{"compound": "Sr4RuIrO8", "space_group": "C2/m", "system": "(010)-plane biaxial strain: -3%", "method": "DFT (PBEsol)", "calculated bandgap [eV]": 0.00}
{"compound": "KLaHf2S6", "space_group": "P4/mmm", "method": "revPBE", "calculated bandgap [eV]": 0.61}
{"compound": "BeFeNi2", "space_group": "P4/mmm", "system": "+2.25% biaxial strain in (001), no Poisson relaxation", "method": "optB88-vdW", "calculated bandgap [eV]": 0.00}
{"compound": "InAl3AsBi3", "space_group": "Cm", "system": "(001)-plane biaxial strain: -1.2%", "method": "DFT (r2SCAN)", "calculated bandgap [eV]": 0.00}
{"compound": "ordered Sn0.125Si0.875", "space_group": "P-4m2", "method": "HSE06@PBE", "calculated bandgap [eV]": 0.80}
{"compound": "Pb2ScBiO6", "space_group": "P4/mmm", "method": "DFT (PBE)", "calculated bandgap [eV]": 0.00}
{"compound": "anti-CdCl2-type Cs2O", "space_group": "R-3m", "system": "+1.2% biaxial strain in the (0001) plane", "method": "HSE06@PBE", "calculated bandgap [eV]": 2.27, "experimental value": "Cs2O (R-3m): band gap = 2.0 eV (n-type)"}
{"compound": "rhombohedral nickel subsulfide", "system": "+3% biaxial strain in (0001), no Poisson relaxation", "method": "LDA (VWN)", "calculated bandgap [eV]": 0.00, "experimental value": "unstrained Ni3S2 (R32): band gap = 0 eV (a metal, no gap)"}
{"compound": "WSSe", "space_group": "P3m1", "method": "HSE06@PBE", "calculated bandgap [eV]": 1.09, "experimental value": "WSSe (P3m1): optical gap = 1.9 eV (film, 1 layer, 0 K, photoluminescence)"}
{"compound": "beta-indium monoselenide", "space_group": "P63/mmc", "system": "under an applied pressure of 1 GPa", "method": "PBE+D3(BJ)", "calculated bandgap [eV]": 0.45, "experimental value": "InSe (P63/mmc) at ambient pressure: band gap = 1.28 eV"}
{"compound": "ordered GeS1.5Se0.5", "system": "2D sheet", "method": "GLLB-SC", "calculated bandgap [eV]": 0.72}
{"compound": "LiCuCl2", "space_group": "R-3m", "system": "under an applied pressure of 9 GPa", "method": "HSE06+SOC", "calculated bandgap [eV]": 4.60}
{"compound": "V3Al2N", "space_group": "P4132", "system": "+3% biaxial strain in (001), no Poisson relaxation", "method": "LAK", "calculated bandgap [eV]": 0.00}
{"compound": "cubic perovskite barium titanate", "system": "under an applied pressure of 6 GPa", "method": "hybrid DFT (HSE06)", "calculated bandgap [eV]": 3.24, "experimental value": "BaTiO3 (Pm-3m) at ambient pressure: band gap = 3.41 eV (thermal gap from high-temperature equilibrium conductivity (above 600 C), conductivity minimum vs PO2)"}
{"compound": "hexagonal cadmium sulfide", "method": "GW (G0W0 from PBE)", "calculated bandgap [eV]": 1.89, "experimental value": "band gap = 2.42 eV (bulk)"}
{"compound": "niobium monoxide", "space_group": "Pm-3m", "system": "(001)-plane biaxial strain: -1%", "method": "DFT (r2SCAN)", "calculated bandgap [eV]": 0.00, "experimental value": "unstrained NbO (Pm-3m): band gap = 0 eV (a metal, no gap)"}
{"compound": "ZnSnO2", "space_group": "Imma", "system": "under an applied pressure of 4 GPa", "method": "r2SCAN+D3(BJ)", "calculated bandgap [eV]": 1.42}
{"compound": "h-scandium nitride", "space_group": "P63/mmc", "system": "-3% uniaxial strain parallel to [0001]", "method": "DFT (PBEsol)", "calculated bandgap [eV]": 0.25, "experimental value": "unstrained ScN (rock salt, Fm-3m): band gap = 1.2 eV (ARPES)"}
{"compound": "Cs2PdC2", "space_group": "P-3m1", "method": "GW (G0W0 from PBE)", "calculated bandgap [eV]": 2.34}
{"compound": "CuSnAl2S5", "space_group": "P3m1", "method": "DFT (PBE)", "calculated bandgap [eV]": 0.00}
{"compound": "Li2TiTeO6", "space_group": "R3", "method": "hybrid DFT (HSE06)", "calculated bandgap [eV]": 3.97, "experimental value": "Li2TiTeO6 (Pnn2): band gap = 3.67 eV"}
{"compound": "AgAl3", "space_group": "P63/mmc", "method": "DFT (PBEsol)", "calculated bandgap [eV]": 0.00}
{"compound": "lead hafnate", "space_group": "P4mm", "method": "hybrid DFT (HSE06)", "calculated bandgap [eV]": 3.28, "experimental value": "PbHfO3 (perovskite, Pbam): band gap = 3.4 eV (optical measurement)"}
{"compound": "calcite-type sodium nitrate", "system": "under an applied pressure of 2 GPa", "method": "DFT (LDA)", "calculated bandgap [eV]": 2.91}
{"compound": "GeSi2N4", "space_group": "R3m", "system": "(11-20)-plane biaxial strain: +3.6%", "method": "HSE06@PBE", "calculated bandgap [eV]": 3.44}
{"compound": "Sn3GeO8", "space_group": "Pmmm", "method": "HSE06@PBE", "calculated bandgap [eV]": 2.15}
{"compound": "ordered Mo0.75W0.25S2", "space_group": "P-6m2", "method": "DFT (r2SCAN)", "calculated bandgap [eV]": 0.88}
{"compound": "TaVN2", "space_group": "P3m1", "system": "uniaxial ε_[0001] = -3%, ε⊥ = 0", "method": "DFT (r2SCAN)", "calculated bandgap [eV]": 0.00}
{"compound": "PbSiGe6", "space_group": "Amm2", "system": "+1.6% uniaxial strain parallel to [010]", "method": "DFT (PBE)", "calculated bandgap [eV]": 0.00}
{"compound": "ordered Mg0.5Zn0.5O", "space_group": "P3m1", "system": "+1.5% biaxial strain in (0001), no Poisson relaxation", "method": "PBE+D3", "calculated bandgap [eV]": 1.70, "experimental value": "Mg0.5Zn0.5O (alloy): band gap = 4.5 eV (film, metastable solid solution)"}
{"compound": "AuHg", "space_group": "P63/mmc", "method": "DFT (PBEsol)", "calculated bandgap [eV]": 0.00}
{"compound": "GaAl2Sb3", "space_group": "Cc", "method": "hybrid DFT (HSE06)", "calculated bandgap [eV]": 1.63}